compound; symmetry; system; theory; remark; result; experimental value
LaIr2SnGe; P4/nmm, No. 129; indium substituting for germanium, 1 out of 8; r²SCAN+SOC; -; D(E) averaged from about 0.4 eV below to about 0.4 eV above EF 0.535 states/eV per atom; -
Ti2Rh; I4/mmm; -; r²SCAN; -; "cell parameter a 3.052 Å; unit-cell parameter c 9.819 Å"; a = 3.078, c = 9.882 Å (MoSi2 type)
AgCu3(110) slab; P4/mmm, No. 123; 3.8 Å slab; r²SCAN; -; calculated bandgap energy 0.00 eV; -
Sc5AlN6; Pmmm, No. 47; neutral scandium vacancy defect (site 3 of 3), 48 atoms per supercell; r²SCAN; -; "average displacement of first-nearest-neighbor atoms away from the defect site 0.099 Å; largest host-atom relaxation distance 0.132 Å"; -
Pt6Ni5P(001) slab; Immm, No. 71; 11.5 Å slab; HSE06; -; "D(E) averaged from about 0.2 eV below to about 0.2 eV above EF 0.345 states/eV per atom; electron spin polarization in an energy window around EF -20.31 %; maximum local spin moment 1.413 Bohr magnetons"; -
La2Pd6B(0001) slab; P-3m1, No. 164; 21.2 Å slab; HSE06; doubtful: it includes the strain energy of another functional's geometry; γ_surf 0.90 J/m^2; -
Ta9Nb2(110) slab; C2/m, No. 12; 8.9 Å slab; r²SCAN+SOC; -; calculated bandgap energy 0.00 eV; -
Zr3Te2; I4/mmm, No. 139; selenium substituting for tellurium, 1 out of 10; LDA; doubtful: it includes the strain energy of another functional's geometry; substitutional energy -0.81 eV; -
Ca2Pd3AuSi4; P-4m2, No. 115; copper substituting for gold, 1 out of 4; HSE06; -; substitutional energy 0.22 eV; -
Y2SiSe(10-10) slab; R-3m, No. 166; 4.7 Å slab; HSE06; doubtful: it includes the strain energy of another functional's geometry; γ_surf 1.17 J/m^2; -
tetragonal zircon BiVO4; -; cobalt substituting for vanadium, 1 out of 6; AM05; doubtful: the moment doesn't fit the electron count, so bands are partly filled on this k-mesh; "calculated maximum gap around the Fermi energy 0.306 eV; calculated ε(lowest unoccupied) − ε(highest occupied) 0.000 eV"; -
GaTe; R-3m, No. 166; freestanding sheet, 1-layer slab; HSE06+D3; -; calculated bandgap energy 2.16 eV; GaTe (C2/m): band gap 1.67 eV (nanostructure, 4 layers, room-temperature photoluminescence peak)